According to r2SCAN meta-GGA, Ta5Mo3 (P4/mmm, #123) has a theoretical density of 14.60 g cm⁻³, a formation energy with respect to competing phases of -1 meV atom⁻¹, a cohesive energy of the solid of 7.21 eV atom⁻¹ and a D(E_F) of 0.88 per eV per atom. According to r²SCAN+D4, CuSbS3 (R-3, #148) has an enthalpy of formation of -0.24 eV atom⁻¹. According to HSE06 hybrid DFT, La2ZnO4 (P4_2/ncm, #138) has an enthalpy of formation of -2.88 eV atom⁻¹. According to r2SCAN meta-GGA, Ba5Nb4O15 (P-3m1, #164) has a G of 63 GPa and a Young's modulus (Y) of 161 GPa. At the r²SCAN+rVV10 level, PaCl5 (11-2) (C2/c, #15) shows a surface energy per unit area of 0.16 J m-2. At the r2SCAN meta-GGA level, In2TeSe (R3m, #160) shows a V/N of 34.1 Å^3/atom. According to r²SCAN+rVV10, with independent particles, Fe13Ge2 (P-1) has a k (film, λ = 365 nm) of 2.69 and a real part of the film's complex refractive index at 365 nm of 2.59. At the r²SCAN with the coupling to phonons level, BaSmAl4 (F-43m) shows an electronic heat capacity coefficient γ_el (r2SCAN functional) of 9.23 mJ/(mol K²). At the Boltzmann equation in r²SCAN+rVV10 level, Pb2P2S6 (P21/c) shows a relative coherence contribution to the lattice thermal conductivity at 300 K (BTE, r2SCAN) of 24.90 %, a κ_L,max/κ_L,min at 300 K (r2SCAN, BTE) of 1.17, a smallest principal value of the lattice thermal conductivity tensor at 300 K from the Boltzmann transport equation with r²SCAN of 0.59 W/mK, a r2SCAN Boltzmann-equation mean phonon linewidth relative to frequency at 300 K of 4.80 % and a direction-averaged lattice contribution to the thermal conductivity at 300 K from Boltzmann transport theory at the r2SCAN level of 0.62 W/mK. According to r²SCAN with independent particles and HSE06's gap, at 589 nm, Mg2CdO3 (P-3m1, #164) (gap: HSE06, wavelength: 589, thickness: 500) has a refractive index n at 589 nm (below the direct band gap) of 1.917 and an optical birefringence at λ = 589 nm (provided ħω is below the direct bandgap) of 0.065. At the r²SCAN, averaged at 300 K, over all directions level, Ti3O3N2 (Cmcm, #63) shows an avg. m_h* of 0.96 m_e. At the Boltzmann equation in PBEsol level, LiGaS2 (Pna2_1, #33) (temperature: 300) shows a mean κ_L at 300 K (BTE, PBEsol) of 9.54 W/mK, a lattice thermal conductivity along the least conductive direction at 300 K (BTE, PBEsol) of 8.73 W/mK, a ratio of κ_ph in the most conductive direction to that in the least conductive (300 K, Boltzmann equation, PBEsol) of 1.23, an average phonon linewidth-to-frequency ratio at 300 K from the Boltzmann transport equation with PBEsol of 1.01 % and a relative contribution of phonon coherences to the lattice thermal conductivity at 300 K (BTE, PBEsol) of 1.53 %. Measurements on it find a thermal conductivity of 10.06 W/(m K) (along c, 296.6 K, laser flash). At the r2SCAN meta-GGA level, V2Si (Pnma, #62) shows a net spin moment of 0.00 μ_B/atom. At the MPB, on r²SCAN with the gap of HSE06 level, Sc2(CN2)3 (R-3c, #167) shows a shortest anomalous-dispersion wavelength λ_min of a waveguide of 733 nm. At the r2SCAN meta-GGA level, Nb2Si (I4/mcm) shows a minimum Grüneisen parameter of zone-center modes above 50 cm⁻¹ of 1.10, a −∂ln ω/∂ln V of the highest-frequency phonon at Γ of 1.46, a frequency shift per unit pressure of the highest Gamma-point phonon of 3.07 cm⁻¹ per GPa, a maximum zone-center phonon frequency without the nonanalytic correction of 420 1/cm, a dω/dP of the highest Raman-active mode of 2.81 cm⁻¹ per GPa and a bulk modulus from hydrostatic compression of 200 GPa. At the G₀W₀@r²SCAN (with r²SCAN's spin-orbit coupling added) level, orthorhombic perovskite SrZrO3 (Pnma, #62) shows a theoretical direct bandgap E_g,dir (G0W0 with SOC) of 5.92 eV and a theoretical G₀W₀+SOC gap difference E_g(direct) − E_g(fundamental) of 0.03 eV. According to r²SCAN with the coupling to phonons, MgZn2-type TmRu2 has an electronic heat capacity coefficient γ_el (r2SCAN functional) of 13.79 mJ/(mol K²). According to r2SCAN meta-GGA, NbMo (Pm-3m, #221) has a current spin polarization (I_maj − I_min)/(I_maj + I_min) of 0.00 %, a smallest principal plasma frequency of 8.41 eV, an intraband plasma frequency maximised over crystal directions of 8.41 eV, a bulk resistivity times mean free path, ρ_0λ of 6.5 10⁻¹⁶ Ω m², a best-axis resistivity scaling figure of merit ρ_0 × λ of 6.5 10⁻¹⁶ Ω m² and a highest ρλ among the transport axes of 6.5 10⁻¹⁶ Ω m². According to r²SCAN+rVV10, BaTh3As4 (0001) (R-3m, #166) has a surface energy per unit area of 1.11 J m-2. At the r2SCAN meta-GGA level, Ta2Co (211) (I4/mcm, #140) (ISPIN = 1) shows a surface energy per unit area of 2.83 J m-2. At the r2SCAN meta-GGA level, Sc2Si (Pnma, #62) shows a bandwidth of hyperbolic dispersion of 0.00 eV, a C* value in CIELAB colour space of 4, a perceptual lightness L* of 77, an a* (+ red, − green) of -3, a b* component in CIE L*a*b* color space of 3 and a plasma energy (minimum over polarisation directions) of 1.04 eV. At the HSE06 hybrid DFT level, MgBeSe2 (I-42d, #122) shows a theoretical band-gap energy of 3.66 eV. At the HSE06 hybrid DFT level, BaAlBO4 (R3, #146) shows an enthalpy of formation of -2.96 eV atom⁻¹. According to strained cells' stresses (r²SCAN), GaOF (Pmn2_1, #31) has a longitudinal modulus used as AMSET input of 228 GPa. According to r2SCAN meta-GGA, Mn2Co3Si (001) (Cmmm, #65) has a surface energy per unit area of 2.41 J m-2. According to r²SCAN+rVV10, TaVC (P3m1, #156) has a theoretical density of 11.00 g cm⁻³, a formation energy with respect to competing phases of 58 meV atom⁻¹, a cohesive energy of the solid of 7.59 eV atom⁻¹ and a D(E_F) of 0.29 per eV per atom. At the r2SCAN meta-GGA level, the (001) surface of Sr3GeBr2 (Immm) shows a surface energy per unit area of 0.21 J m-2. At the r2SCAN meta-GGA level, Nb9Mo7 (P4/mmm, #123) shows a V/N of 16.8 Å^3/atom. According to r2SCAN meta-GGA, YNi2Ge3 (I4/mmm, #139) has a B_0 of 122 GPa. At the r²SCAN+rVV10 level, KLi2As (001) (Pmmn, #59) shows a surface energy per unit area of 0.46 J m-2. At the r²SCAN+rVV10 level, the (12-38) surface of CaY3In4 (R-3m) shows a surface energy per unit area of 1.10 J m-2. At the r2SCAN meta-GGA level, In5As3S3 (Pmm2, #25) shows a V/N of 28.6 Å^3/atom.